WC predicts that cubic LaAlO3 (space group Pm-3m) (+3% [001] uniaxial strain, lateral dimensions fixed) has a computed electronic band gap of 2.99 eV. When unstrained LaAlO3 (perovskite, R-3c) is measured, the band gap is 5.6 eV.
DFT-LDA gives In2AlAs3 (space group P3m1) a computed electronic band gap of 0.21 eV.
GGA-PBEsol predicts that SnGeSi (space group P3m1) (-3% [11-20] uniaxial strain, lateral dimensions fixed) has a computed electronic band gap of 0.00 eV.
HSEsol predicts that CsMgF3 (space group Pm-3m) (+3% uniaxial strain along [111]) has a computed electronic band gap of 8.75 eV.
HSE06@PBE predicts that Cd6ZnSTe6 (space group Cm) (biaxial ε∥ = +0.5%, (100) plane) has a computed electronic band gap of 1.41 eV.
HSE06@PBE predicts that Ba2SI2 (space group Ibam) (uniaxially strained by +3% along [010]) has a computed electronic band gap of 3.58 eV.
HSE06@PBE gives Ru2GeSi (space group P21) (remark: doubtful: the k-points may have missed a band edge, or a crossing of bands) a computed electronic band gap of 0.33 eV. In experiments on RuSi0.5Ge0.5 (alloy, P213), the band gap is 0.2 eV (electrical transport).
r²SCAN gives NbSiC2 (space group P63mc) (at 5 gigapascals) a computed electronic band gap of 0.00 eV.
HSE06@PBE predicts that hexagonal GeO2 (uniaxially strained by +0.75% along [1-100]) has a computed electronic band gap of 5.28 eV. Experimentally, unstrained GeO2 (hexagonal, quartz type, P3121) has a band gap of 6.6 eV.
GGA-PBE gives PdCo2 (space group Immm) a computed electronic band gap of 0.00 eV.
rev-vdW-DF2 gives WMoO6 (space group P21/m) (-2.4% [010] uniaxial strain, lateral dimensions fixed) a computed electronic band gap of 1.28 eV.
GGA-PBEsol gives CsKHfF6 (space group P3m1) (on the lattice of CsRbHfF6) a computed electronic band gap of 7.15 eV.
GGA-PBEsol gives B4N3P (space group Cm) (+0.75% biaxial strain in the (001) plane) a computed electronic band gap of 1.23 eV.
HSE06@PBE predicts that Sn2WO5 (space group C2/m) (in the Pb2WO5 lattice) has a computed electronic band gap of 3.28 eV.
HSE gives AgBiCl4 (space group C2/m) a computed electronic band gap of 2.91 eV.
PW91 gives AuBiSeTe (space group R3m) a computed electronic band gap of 0.00 eV.
GW (G0W0 from PBE) gives TiSiO4 (space group Cmmm) a computed electronic band gap of 2.84 eV.
GGA-PBEsol predicts that SiNb2N3 (space group P-3m1) (biaxial ε∥ = -2.4%, (0001) plane) has a computed electronic band gap of 0.00 eV.
HSE06@PBE gives SrHfO3 (space group Imma) (+1% uniaxial strain along [100]) a computed electronic band gap of 5.84 eV. Measurements on unstrained SrHfO3 (cubic perovskite, Pm-3m) find a band gap of 6.1 eV.
HSE predicts that NaSi2N3 (space group Cmc21) (uniaxially strained by -2.4% along [010]) has a computed electronic band gap of 5.83 eV.
HSE predicts that Cd2AsBr (space group P3m1) ((0001) biaxial strain, ε∥ = +1%, ε⊥ = 0) has a computed electronic band gap of 0.00 eV.
HSE06@PBE gives Sn3GeO8 (space group Pmmm) a computed electronic band gap of 2.61 eV.
GGA-PBE gives BaSrZr2O6 (space group P4/mmm) (at 8 GPa) a computed electronic band gap of 3.31 eV.
MS2 predicts that 1T-PtSe2 (space group P-3m1) (-1% biaxial strain in the (0001) plane) has a computed electronic band gap of 0.00 eV. Experimentally, PtSe2 (1T, P-3m1) has a band gap of 0.62 eV (film, bilayer, scanning tunneling spectroscopy).